Calculated properties

With optB88-vdW, we obtain for Y2Sb (P4/nmm) a ΔE_f of -0.9 eV atom⁻¹.
Calculations on SrO (P6_3/mmc) (wurtzite starting geometry) with DFT-r2SCAN yield a volume per atom of 20 A^3/atom. In the lab, SrO (Fm-3m) shows a volume of 17.19 Å³/atom (298 K, diffraction).
Calculations on Ag2GeTe3 (Cmc2_1) with MACE-MPA-0 (machine-learned potential) yield a volume per atom of 32 A^3/atom.
With DFT-r2SCAN, we obtain for ordered Cs0.5Rb0.5ZnSb (P-3m1) a ΔE_f of -0.5 eV atom⁻¹.
With DFT (LDA), we obtain for HfMoS3Te (P3m1) (4 GPa) a density of electronic states g(E) within roughly 0.2 eV on either side of the Fermi level of 0.647 states/eV per atom.
Calculations on YGaCO (R-3m) (-4.5% uniaxial strain along [1-100]) with rev-vdW-DF2 yield a computed band gap E_g of 0.5 eV.
Calculations on Pd4Cu (I4/mmm) with DFT-r2SCAN yield a lowest zone-center optical phonon frequency (negative if imaginary) of 84.16 cm⁻¹.
Calculations on B2 FeSi with TM yield a volume per atom of 10 A^3/atom.
With DFT-PBEsol, we obtain for TiNbCu4Al2 (Pmm2) a density of electronic states g(E) within roughly 0.2 eV on either side of the Fermi level of 0.729 states/eV per atom, a G_Hill of 66.39 GPa, an E_VRH of 173.2 GPa, a Voigt-Reuss-Hill Poisson ratio ν_VRH of 0.305, a longitudinal wave velocity of the polycrystalline aggregate of 5.896 km s⁻¹ and a v_t (polycrystal) of 3.125 km s⁻¹.
With DFT-r2SCAN, we obtain for ordered Y3Al0.5Ga0.5N (Fm-3m) (strained +4.5% in shear between [110] and [001]) a mean distance to the closest neighbouring atom of 2.563 Å, a shortest bond length from Ga to its first coordination sphere of 3.308 Å and a distance from gallium to the furthest atom in its first coordination sphere of 3.415 Å.
With DFT-r2SCAN, we obtain for Fr2NbSeCl5 (I4mm) (+3% axial strain along [001] at fixed cross-section) an E_strain of 1.243 meV atom⁻¹ and a tension-positive uniaxial stress of 0.399 GPa.
Calculations on BaCa4Cd (P4/mmm) (+3% biaxial strain in the (001) plane, other dimensions held) with HSEsol yield a computed band gap E_g of 0.0 eV.